DFT results

| crystal | space group | case | method | remark | result | experimental value |
|---|---|---|---|---|---|---|
| Fe₂CoPt₃ | #123 | nickel-on-iron substitution (Ni_Fe) (site 2 of 2), 25% Ni | HSE12s | - | density of states within about 0.4 eV of the Fermi level 0.341 states/eV per atom; spin polarisation near the Fermi level -37.20 %; net spin moment of the cell 17.83 μB; largest spin moment on one atom 3.563 μB | - |
| SrCaPtLi | #8 | - | GGA-PBEsol | - | formation energy -0.45 eV per atom | - |
| FePd₄ | #87 | - | GGA-PBEsol | - | longitudinal speed of sound in a polycrystal 5.088 km/s; transverse speed of sound in a polycrystal 2.497 km/s; elastic Debye temperature 345.4 K | - |
| Ti2MoAl | P4/mmm | (110) surface, 11.4 Å film | HSE | - | work function 4.57 eV | - |
| (110)-oriented Sr₃BeN₂O surface | #123 | 7.9 Å film | r2SCAN+rVV10 | - | theoretical band gap 1.16 eV | - |
| La₂Rh₄AuAs₃ | #115 | neutral interstitial rhodium (Rhᵢ), 30-atom cell, from the pure elements | r²SCAN | - | formation energy 1.63 eV | - |
| Zr₃In | #194 | thallium-on-indium substitution (Tl_In) (site 2 of 2), 1 in 8 | PET-OMat-S (machine-learned potential) | - | substitution energy 0.55 eV | - |
| TiMo2Al2 | P4/mbm | - | DFT-LDA | - | density of states within about 0.2 eV of the Fermi level 0.396 states/eV per atom | - |
| Cs3Li2Br5 | Imm2 | neutral Cs vacancy (site 2 of 2), 30-atom cell | vdW-DF2 | doubtful: the moment doesn't fit the electron count, so bands are partly filled on this k-mesh | net spin moment of the cell 0.666 μB; largest spin moment on one atom 0.086 μB | - |
| MgLa₂CBi | #123 | - | DFT-LDA | - | density of states within about 0.4 eV of the Fermi level 0.440 states/eV per atom | - |
| In2GaAl2As5 | Imm2 | (010) surface, 6.2 Å film | r²SCAN | - | ionization potential 5.22 eV | - |
| HfCoSi | Pnma | (001) surface, 7.0 Å film | HISS | doubtful: it includes the strain energy of another functional's geometry | surface energy 3.07 J/m² | - |
| Ti3WMo2B4 | Amm2 | neutral H interstitial, 30-atom cell, from the pure elements | SevenNet-0 (machine-learned potential) | - | formation energy -0.03 eV | - |
| barium metasilicate | #19 | vanadium-on-silicon substitution, 1 in 8 | GGA-PBEsol | - | net spin moment of the cell 1 μB; largest spin moment on one atom 0.724 μB | - |
| HfZrNbVN₄ | #1 | - | GGA-PBEsol | - | theoretical band gap 0.00 eV | - |
| Sn₅Si₃C₄Ge₄ | #8 | - | DFT-LDA | doubtful: it includes the strain energy of another functional's geometry | formation energy 0.39 eV per atom | - |
| Y2Sb | P4/nmm | (100) surface, 8.8 Å film | r2SCAN+SOC | - | theoretical band gap 0.00 eV | - |
| L12 VCo₃ | - | niobium-on-vanadium substitution (Nb_V), 1 in 8 | r²SCAN | - | substitution energy 0.22 eV | - |
| Ca₃CuIn₃Si₂ | #157 | - | HSE | - | density of states within about 0.4 eV of the Fermi level 0.209 states/eV per atom | - |
| quaternary Heusler MnRhCoSn | F-43m | - | HSE | - | theoretical band gap 0.00 eV | - |
| Nb₅W₄ | #139 | zirconium-on-niobium substitution (Zr_Nb) (8-fold site), 1 in 15 | MS0 | doubtful: it includes the strain energy of another functional's geometry | substitution energy 0.60 eV | - |
| Ga₂AlTe₃ | #12 | neutral interstitial xenon atom (Xeᵢ), 36-atom cell, from the pure elements | HSE06+D3(BJ) | doubtful: it includes the strain energy of another functional's geometry | formation energy 3.22 eV | - |
| (010)-oriented Cu₂HgGeSSe₃ surface | #8 | 8.0 Å film | HSE12s | doubtful: it includes the strain energy of another functional's geometry | surface energy 0.40 J/m² | - |
| BaCaAu2Sb2 | P-3m1 | neutral Ca vacancy, 24-atom cell, from the pure elements | GGA-PBEsol | - | formation energy 3.35 eV | - |
| CdI2-type nickel dioxide | - | tantalum-on-nickel substitution (Ta_Ni), 1 in 9 | r2SCAN+D3(BJ) | doubtful | lattice constant c 4.423 Å | - |
| cubic CuRh₂O₄ | - | phosphorus-on-oxygen substitution (P_O), 1 in 16 | r²SCAN | - | density of states within about 0.4 eV of the Fermi level 0.649 states/eV per atom; spin polarisation near the Fermi level -27.20 %; net spin moment of the cell 2.87 μB; largest spin moment on one atom 0.346 μB | - |
| (112̄0)-oriented RbLaS₂ surface | #166 | 6.4 Å film | GGA-PBEsol | - | theoretical band gap 1.91 eV | RbLaS2 (R-3m): band gap 3.84 eV (doped, band edge in photoluminescence excitation) |
| Al₈P₂As₃Sb₃ | #8 | selenium-on-antimony substitution (Se_Sb) (site 1 of 3), 1 in 12 | HSE | doubtful: it includes the strain energy of another functional's geometry | substitution energy -0.20 eV | - |
| (110)-oriented Ru₂IrSi₃ surface | #123 | 10.4 Å film | HSEsol | - | theoretical band gap 0.00 eV | - |
| alpha-gallium oxide | - | - | HSE06@PBE | - | theoretical smallest direct gap 4.636 eV | smallest direct gap 5.3 eV (α (corundum)) |
| (101)-oriented IrNi₄ surface | #87 | 9.0 Å film | optPBE-vdW | - | work function 5.03 eV | - |
| (101)-oriented Hf₂MoSi₂ surface | #127 | 11.4 Å film | optB88-vdW | - | work function 3.69 eV | - |